Computed values

formula  symmetry  case  theory  remark  volume [Å³/atom]  measured
pyrite-type N₂Si  -  +2% uniaxial deformation along [111]  r2SCAN+D3(BJ)  -  7  -
A15 V3Au  Pm-3n  +1.6% biaxial strain in the (110) plane  BLYP  -  15  unstrained V3Au (Pm-3m): volume = 15.57 Å³/atom (diffraction)
CS₃Sc₄  Cmmm, No. 65  -  DFT-PBEsol  -  16  -
K4NiSb2S8  P-1  -  DFT (LDA)  -  26  -
CuK₄O₂STl  P4/mmm, No. 123  -  PBEsol+U  -  26  -
BiNa₂SeTe₃Y  Pm, No. 6  (010) plane strained biaxially by +2%  DFT-r2SCAN  -  32  -
AuCa  Cmcm, No. 63  -  DFT-r2SCAN  -  28  -
AgCs₄Cu₃  Pmm2, No. 25  -  BEEF-vdW  -  45  -
Sb2Te5  C2/m  -  DFT (LDA)  -  34  -
S₄Se₂TiV₂  P3̄m1, No. 164  -  DFT (LDA)  doubtful  17  -
PSbZr₂  P6₃/mmc, No. 194  -  DFT-PBEsol  -  21  -
Hf2Si  I4/mcm  +1.2% biaxial strain in the (001) plane  BEEF-vdW  -  19  -
TaPtAl  I4mm  -  rev-vdW-DF2  -  16  -
Ba₄Bi₃O₁₀Sb  P1, No. 1  -  DFT-HSE06  -  19  -
Y6InBiO2  Fm-3m  -  DFT (LDA)  -  21  -
manganese aluminum boride MAB phase  Cmmm, No. 65  +2% uniaxial deformation along [100]  PET-OMat-S (machine-learned potential)  -  9  unstrained Mn2AlB2 (Cmmm): volume = 9.35 Å³/atom (diffraction)
BaSrMgMoO6  F-43m  -  DFT-r2SCAN  -  13  -
Nb₄Ti  R3̄m, No. 166  -  DFT-PBEsol  -  17  -
Mn3Ir  Pm-3m  -  DFT-r2SCAN  -  15  -
Rh₂Ta  Cmmm, No. 65  -  r2SCAN-L  -  15  -
Zn2SnSe2S2  C2  -  SG4  -  23  -
GeSiW  I4mm, No. 107  -  DFT-r2SCAN  -  14  -
rubidium dichloroiodide  R3̄m, No. 166  -  SG4  -  34  -
Ge₃HfN₂Zr₄  Fmmm, No. 69  -  MACE-MPA-0 (machine-learned potential)  doubtful: it relaxed to a cell whose proportions differ from the given one's by over 8%  18  -
AlN₄PZn₂  I4̄, No. 82  -  DFT-PBEsol  -  10  -
ZrTaP  P-62m  -  DFT-PBEsol  -  17  -
Al₂Co₃Mo₃  R32, No. 155  -  r2SCAN+rVV10  -  13  -
Bi₂Cs₂PbSr  P4̄m2, No. 115  -  LAK  -  50  -
Ca₂F₆Hg  Immm, No. 71  (001) plane strained biaxially by -1.2%  PET-MAD-S 1.6 (machine-learned potential)  -  14  -
hexagonal gallium telluride  P6₃/mmc, No. 194  +2.4% uniaxial deformation along [11̄00]  HSE06+D3  -  31  unstrained GaTe (C2/m): volume = 29.94 Å³/atom (diffraction)
hexagonal zinc telluride  P6₃mc, No. 186  under 2 GPa pressure  DFT (LDA)  -  26  ZnTe (P63mc) at ambient pressure: volume = 27.59 Å³/atom (diffraction)
AsNb₄P₃  C2, No. 5  (001) plane strained biaxially by +0.75%  DFT-PBEsol  -  16  -